How well do first-principles methods describe RbBiS2 (R-3m)?

Band gap. Experiment gives 1.36 eV (300 K, thermal gap). Calculations give 1.48 eV with revPBE, 1.32 eV with GGA-PBEsol, 1.73 eV with G0W0 with spin-orbit coupling, 2.12 eV with GW (G0W0 from PBEsol), 2.13 eV with GW (G0W0 from PBE), 1.33 eV with optB88-vdW, 2.05 eV with HSE, 2.15 eV with mBJ, 1.27 eV with vdW-DF2, 1.55 eV with SCAN, 1.26 eV with DFT-LDA, 1.68 eV with r²SCAN, 1.35 eV with GGA-PBE and 1.71 eV with r2SCAN+D4.